Computed values

crystal  symmetry  system  method  remark  result  observed
GaN  P63/mmc  -  GGA-PBEsol  -  energy relative to wurtzite 567.8 meV per atom  -
ZnAgPt2  Pmmm, No. 47  -  MS0  -  theoretical band gap E_g 0.00 eV  -
BeCuAlSe3  Cm  -  HSE06 hybrid DFT  -  theoretical band gap E_g 2.44 eV  -
AuRb3C4N4  R3c, No. 161  -  optB86b-vdW  doubtful: it includes the strain energy of another functional's geometry  enthalpy of formation -0.23 eV per atom  -
CsBrF6  R-3m, No. 166  +2.25% isotropic strain within the (11-20) plane  HISS+SOC  without LO-TO splitting  top zone-centre optical mode 620 1/cm  unstrained CsBrF6 (R-3): highest zone-centre phonon 562 cm⁻¹ (powder, Raman)
Ag3In2Sr  P6/mmm, No. 191  -  HSE06 hybrid DFT  -  electronic density of states near the Fermi level (within about 0.2 eV) 0.425 states/eV per atom  -
Al8NP7  P-4m2, No. 115  under 6 GPa pressure  DFT-LDA  -  theoretical lowest direct bandgap 0.782 eV  -
K2TeO4  I4/mmm  -  DFT-LDA  -  theoretical lowest direct bandgap 2.048 eV  -
n = 2 Ruddlesden–Popper Ti2Sr3O7  -  -  r2SCAN+D3(BJ)-ATM  -  volume 12.8 Å3/atom  volume 12.92 Å³/atom (diffraction)
ZnPb4S2Te3  R3m, No. 160  -  DFT-LDA  -  theoretical lowest direct bandgap 1.002 eV  -
Cs3KAu2Bi2  Pm  -  Hartree-Fock  -  volume 49.6 Å3/atom  -
In2HfO5  Cmcm  -  GGA-PBEsol  -  volume 14.3 Å3/atom  -
InCu2Sb  Pmmm  -  OFR2  -  volume 19.1 Å3/atom  -
Sn2Pb2CdTe5  Imm2, No. 44  -  SevenNet-l3i5 (machine-learned potential)  -  enthalpy of formation -0.34 eV per atom  -
Rb2CuAgZn2Se4  C2/m  -0.8% uniaxial strain along [100]  HSE06 hybrid DFT  -  theoretical lowest direct bandgap 2.782 eV  -
LaCsSe2O8  P-3m1, No. 164  at the lattice parameters of CsLaS2O8  HSE06 hybrid DFT  -  theoretical band gap E_g 6.33 eV  -
TaAlBa2O6  Fm-3m, No. 225  under 4 GPa pressure  GGA-PBEsol  -  static dielectric constant ε_0 20.7  -
MgLiSb  P63mc, No. 186  -  r2SCAN meta-GGA  doubtful  CBM effective mass 0.42 m0  -
SnCd  Pm-3m, No. 221  -  DFT-LDA  -  volume 23.4 Å3/atom  -
VWRhAu  Pmmm  -  DFT-LDA  -  electronic density of states near the Fermi level (within about 0.2 eV) 0.808 states/eV per atom; avg. Fermi velocity v_F 3.719 10⁵ m/s  -
Ta4W  R-3m  -1.5% uniaxial strain along [11-20]  GGA-PBEsol  -  electronic density of states near the Fermi level (within about 0.2 eV) 1.058 states/eV per atom; energy difference ΔE with respect to the unstrained lattice 2.286 meV per atom; σ_uniaxial (tensile > 0) -2.987 GPa  -
CuNiRhTi  Pmmm, No. 47  at the lattice parameters of HfRhNiCu  MACE-MPA-0 (machine-learned potential)  without LO-TO splitting  top zone-centre optical mode 221 1/cm  -
W6GeSi2  P-62m, No. 189  -  r2SCAN meta-GGA  -  volume 14.9 Å3/atom  -
BiAlO3  P4mm  at 5 GPa  GGA-PBEsol  without LO-TO splitting  top zone-centre optical mode 726 1/cm  -